Formula  Space group  Theory  E_f [eV atom⁻¹]  lab value
TiNbFeCo  F-43m  r2SCAN  -0.16  -
Cs4H2BrF  Imma  r2SCAN+rVV10  -1.33  -
La3Fe4Ga4  I-43m  r2SCAN  -0.32  -
Ba5CaMg6  Immm  r2SCAN  -0.05  -
Na4PbSi2Te6  C2  r2SCAN+rVV10  -0.71  -
C15H16N2O4S  P-1  r2SCAN+rVV10  -0.24  -
Gd4C2Cl3  Pnma  r2SCAN  -1.54  -
BaWTeO5F2  P2_1/c  r2SCAN  -2.52  -
LiGeF5  C2/c  r2SCAN  -2.82  -
TiC5H5Cl3  P2_1/m  r2SCAN+rVV10  -0.57  formation enthalpy = -609.9 kJ/mol (quoted from the NIST WebBook)
V5Si3B  P6_3/mcm  r2SCAN  -0.68  -
NaLuMo2O8  I-4  r2SCAN  -2.60  -
Cs4BaF6  R-3c  r2SCAN  -3.16  -
Zr10AuBi6  P-31m  r2SCAN  -0.48  -
K3Mn2SnBr9  P-3m1  r2SCAN+U+rVV10  -1.41  -
Cs2OsO5  Fmm2  r2SCAN+rVV10  -1.51  -
TiNb2  I4/mmm  r2SCAN  0.06  -
Sc4Pt2Zn  R-3m  r2SCAN  -0.93  -
Mg2Ir3In  Cmmm  r2SCAN  -0.31  -
HgPuV2O8  C2/m  r2SCAN  -2.41  -
Fe4ZnAl  Cmcm  r2SCAN  -0.10  -
Pd7InAs2Te2  I4/mmm  r2SCAN  -0.42  -
Na2CaF4  I41/amd  r2SCAN  -3.46  -
Zr4IrPd  P4/mcc  r2SCAN  -0.60  -